First-principles data

According to r²SCAN+rVV10, C2H5F6N2Sb (#14) has a volume of 11 Å³ per atom. Measurements on it find a volume of 11.39 Å³/atom (143 K, diffraction).
According to r2SCAN meta-GGA, NbVCo2Si2 (#6) has a volume of 14 Å³ per atom.